DFT results

r²SCAN run on intermetallic Pt2CdZn in P4/mmm, no. 123 finished: ρ(300 K) = 3 μΩ cm
r²SCAN run on cadmium tin sulfide (CdSnS2) in C2/m, no. 12, under biaxial strain of +2.4% in the (001) plane finished: E_strain = 8.832 meV per atom, mean in-plane normal stress in the tension-positive convention = 2.541 GPa
HSE06 run on intermetallic Cr2In in I4/mmm, no. 139 finished: V/N = 14 Å^3/atom
MACE-MPA-0 (machine-learned potential) run on RhPdNi2Ge2 in P4mm finished: elastic stiffness constant C44 = 46.15 GPa, VRH Poisson's ratio = 0.373, longitudinal wave speed c_L in a polycrystal = 4.854 km s⁻¹, v_t (polycrystal) = 2.187 km s⁻¹, Debye temperature (elastic) = 307.6 K
MACE-MPA-0 (machine-learned potential) run on strontium hafnium oxide (SrHfO3) in Cmcm, no. 63 finished: V/N = 14 Å^3/atom
r²SCAN run on francium lutetium selenide (FrLuSe2) in P6_3/mmc, no. 194 finished: static dielectric constant = 12
PBEsol run on indium gallium aluminum antimonide (In2GaAl3Sb6) in P-4m2, no. 115 finished: lowest zone-center optical phonon frequency (negative if imaginary) = 34.32 cm-1, lattice thermal conductivity at 300 K, averaged over x, y and z = 12.17 W/(m K), κ_L perpendicular to c at 300 K = 13.76 W/(m K), κ_L,c(300 K) = 9.000 W/(m K), isotopically pure lattice thermal conductivity κ_pure at 300 K, averaged over x, y and z = 12.26 W/(m K)
r²SCAN run on Ni4In7Sn in P-43m (remark: doubtful) finished: density of states within about 0.4 eV of the Fermi energy = 0.439 states/eV per atom, mixing energy relative to NiSn2 and NiIn2 in the Fm-3m structure = -6.229 meV per atom
GW (G0W0 from PBE) run on rock-salt BaTe in Fm-3m, +3% biaxial strain in the (110) plane finished: theoretical direct band gap = 2.853 eV
rVV10 run on lanthanum platinum iodide (LaPtI) in P-3m1, no. 164 (remark: without LO-TO splitting) finished: ω_max(Γ) = 161 cm-1
PBEsol run on rock-salt SrO in Fm-3m, -0.5% uniaxial strain along [110] (remark: without LO-TO splitting) finished: ω_max(Γ) = 209 cm-1 [lab value: unstrained SrO (Fm-3m): highest zone-centre phonon = 224.2 cm⁻¹ (TO mode)]
PET-MAD-S 1.6 (machine-learned potential) run on Ge2SnN4 in R3m, no. 160 finished: bulk modulus B_0 = 212 GPa